## Mn2CoNiSb2 (R3m)
DFT-PBE results
remark: doubtful: the average over energy may be far from the value at the Fermi level itself, and can even change the other way
electronic DOS in a window of about ±0.2 eV centered on the Fermi energy: 0.405 states/eV per atom
spin polarization around the Fermi energy: 83.63 %

## AlInGa2S6 (R3), +2.4% biaxial strain in the (0001) plane, other dimensions held
TPSS results
calculated energy band gap: 0.85 eV

## GeScInSe4 (I-4m2)
revPBE results
mean atomic volume: 26.2 Å^3/atom

## tetragonal Ba2MnFeO6 (No. 123), -0.8% [100] uniaxial strain
DFT-PBEsol results
remark: doubtful: differences from other cells or methods may come from unequal k-meshes, smearings or other settings
largest local magnetic moment (spin contribution): 2.802 μB

## orthorhombic Na2TeO3 (No. 28), +1.5% [100] uniaxial strain
DFT (r2SCAN) results
remark: doubtful: it includes the strain energy of another functional's geometry
strain energy per atom: 2.203 meV atom⁻¹

## trigonal Ge2SbGaTe5 (No. 156)
DFT (LDA) results
electronic DOS in a window of about ±0.2 eV centered on the Fermi energy: 0.302 states/eV per atom

## HfTeSe, two-dimensional structure
DFT-PBEsol results
vacuum work function: 4.81 eV

## Ag3CuNi2Sn2 (P-4m2), +1.6% uniaxial strain along [100]
SevenNet-l3i5 (machine-learned potential) results
mean atomic volume: 16.3 Å^3/atom

## monoclinic Be5Fe2Al4 (No. 12), (001) plane strained biaxially by -3.6%
DFT-PBE results
lattice parameter a: 7.264 Å
b-axis length: 4.215 Å
lattice parameter c: 7.952 Å
ρ_calc: 3.729 g/cm³
avg. NN distance rNN: 2.252 Å
shortest Al nearest-neighbour distance: 2.425 Å

## cubic Pb2HfSnO6 (No. 225)
SCAN results
CBM effective mass: 0.29 m0

## Sr4Bi2O (I4/mmm)
DFT-PBE results
ρ_calc: 5.761 g/cm³
avg. NN distance rNN: 2.907 Å
lattice parameter a: 5.057 Å
lattice parameter c: 17.68 Å
Bi-site bond length averaged over the 9 nearest neighbours: 3.553 Å
expt.: a = 4.995 Å (single crystal, 298 K, single-crystal X-ray diffraction)

## tetragonal HfZr2GeO8 (No. 82)
DFT-PBE results
mean atomic volume: 11.2 Å^3/atom

## monoclinic TaPO (No. 14)
DFT-PBE results
ρ_calc: 8.683 g/cm³
avg. NN distance rNN: 2.181 Å
lattice parameter a: 5.951 Å
b-axis length: 5.674 Å
lattice parameter c: 5.224 Å
conventional unit cell angle β: 98.73 °

## rhombohedral Na3Fe3NiO8 (No. 166)
DFT-PBEsol results
remark: doubtful
mean atomic volume: 9.9 Å^3/atom

## tetragonal LaYAl2O6 (No. 121), (001) plane strained biaxially by -0.5%
DFT (LDA) results
calculated energy band gap: 3.52 eV

## triclinic MnAs4 (No. 2)
DFT-PBEsol results
ρ_calc: 6.633 g/cm³
avg. NN distance rNN: 2.346 Å
lattice parameter a: 5.517 Å
b-axis length: 6.206 Å
lattice parameter c: 6.238 Å
As-site bond length averaged over the 4 nearest neighbours: 2.438 Å

## trigonal ZnAl2 (No. 164), -3% equibiaxial strain in (0001), other strain components zero
DFT (r2SCAN) results
remark: doubtful: the k-mesh, or the interpolation on it, may be too coarse; without LO-TO splitting
ω_max(Γ): 305 cm^-1

## NbReS4 (P-6m2)
PBE+D3(BJ) results
electronic DOS in a window of about ±0.2 eV centered on the Fermi energy: 0.711 states/eV per atom
spin polarization around the Fermi energy: 9.73 %
largest local magnetic moment (spin contribution): 0.213 μB

## monoclinic SeSi3O8 (No. 5)
DFT-PBE results
calculated Eg^dir: 3.664 eV

## SnZrS2Se2, sheet, on the lattice of SnPtS2Se2
HSE03 results
ionization energy: 6.22 eV

## ZrTaN2 (P-3m1)
DFT-PBEsol results
ρ_calc: 10.95 g/cm³
avg. NN distance rNN: 2.235 Å
lattice parameter a: 3.000 Å
lattice parameter c: 5.844 Å
Ta-site bond length averaged over the 6 nearest neighbours: 2.203 Å

## hexagonal HfMoN2 (No. 187)
DFT (r2SCAN) results
enthalpy of formation: -1.02 eV/atom

## cubic Zr2CuSe4 (No. 227), (110) plane strained biaxially by +1%
DFT-PBE results
electronic DOS in a window of about ±0.4 eV centered on the Fermi energy: 0.382 states/eV per atom

## wurtzite CuCl (No. 186), (0001) plane strained biaxially by -1.5%
GFN1-xTB (tight binding) results
lowest zone-centre optic mode frequency (negative when imaginary): 50.77 cm^-1

## AuCu3In4 (P2/m)
DFT-PBEsol results
ρ_calc: 9.162 g/cm³
avg. NN distance rNN: 2.598 Å
lattice parameter c: 7.379 Å
conventional unit cell angle β: 90.25 °
In-site bond length averaged over the 6 nearest neighbours: 2.727 Å

## monoclinic ordered Ge0.5Si0.5O2 (No. 3)
MACE-MPA-0+D3(BJ) (machine-learned potential) results
enthalpy of formation: -2.41 eV/atom

## cubic Nb3Ni3C (No. 227)
DFT-PBE results
largest local magnetic moment (spin contribution): 0.000 μB

## rhombohedral Hf2Zr2VN5 (No. 166)
rSCAN results
mean atomic volume: 11.2 Å^3/atom

## orthorhombic SrCdS2O8 (No. 38), at the lattice parameters of CaCdS2O8
DFT-PBEsol results
avg. NN distance rNN: 1.618 Å
Sr-site bond length averaged over the 8 nearest neighbours: 2.452 Å

## tetragonal Fe4PtNi3 (No. 123)
DFT-PBE results
electronic DOS in a window of about ±0.2 eV centered on the Fermi energy: 0.631 states/eV per atom
spin polarization around the Fermi energy: -34.23 %
largest local magnetic moment (spin contribution): 2.635 μB

## orthorhombic NiCdZnO3 (No. 44)
MACE-MPA-0 (machine-learned potential) results
B0: 105 GPa

## tetragonal CuIn2Sn2 (No. 139)
optB88-vdW results
lowest zone-centre optic mode frequency (negative when imaginary): 19.29 cm^-1